First-principles data

Sc2GaAl2Sb5 in Cm, monoclinic, Cm atomic arrangement with 50% mixed pairs by PET-OMat-S+D3(BJ) (machine-learned potential) => formation energy per atom -0.14 eV per atom
Eu2Mg7F18 in P-1, triclinic by PBE+U => average volume per atom 12.2 Å^3/atom
K2NaScF6 in P4/mmm, +1.6% biaxial strain in the (110) plane by PBE => average volume per atom 16.5 Å^3/atom; vs measured: unstrained K2NaScF6 (Fm-3m): volume 15.20 Å³/atom (diffraction)
B1 BaS, +1.5% equibiaxial strain in (001), other strain components zero by PBE (remark: doubtful) => CBM effective mass 0.45 m₀
NaVNbO4 in C2, monoclinic by PBE+U => lattice parameter a 9.456 angstrom, b-axis lattice constant 9.272 angstrom, length of lattice vector c 8.307 angstrom, lattice parameter β (conventional cell) 90.70 degrees
ZrTiO4 in Cmmm, orthorhombic, +1.2% (001) biaxial strain by LDA => E_strained − E_unstrained 3.490 meV per atom, avg. in-plane stress (+ = tension) 4.401 GPa
FePb2TaO6 in Fm-3m, cubic by PBE => average volume per atom 13.2 Å^3/atom
Zr4O7Se in Pmm2, orthorhombic by MACE-MPA-0 (machine-learned potential) (remark: without LO-TO splitting) => ω_max(Γ) 609 cm^-1
Li2HOI in Pnma, orthorhombic by PBE+D3(BJ) => formation energy per atom -1.56 eV per atom
CsNbF6 in R-3, -1% uniaxial strain along [0001] by MACE-MPA-0 (machine-learned potential) (remark: doubtful) => average volume per atom 21.0 Å^3/atom; vs measured: unstrained CsNbF6 (R-3): volume 18.22 Å³/atom (diffraction)
AgZnBiS4 in I-4, tetragonal, at 0.5 gigapascals by HSE06 => computed E_g 0.85 eV
TiSnS4 in Cmmm, orthorhombic by MACE-MPA-0 (machine-learned potential) => formation energy per atom -0.67 eV per atom
GaBO2S in Ima2 by PBE => average volume per atom 14.1 Å^3/atom
rutile (TiO2), -3% equibiaxial strain in (001), other strain components zero by GFN1-xTB (tight binding) => directional harmonic mean hole mass ⟨1/m_h*⟩⁻¹ 0.785 m₀, E_strained − E_unstrained 18.04 meV per atom, avg. in-plane stress (+ = tension) -11.36 GPa; vs measured: unstrained TiO2 (anatase, I41/amd): hole mass 0.8 m_e (298 K)
SiSn in Cm, monoclinic, +1% (010) biaxial strain by PBEsol => average volume per atom 27.1 Å^3/atom
SnMgSTe in R3m, rhombohedral by LDA (remark: doubtful: the gap is so narrow that the bands may be crossed or inverted) => computed E_g 0.09 eV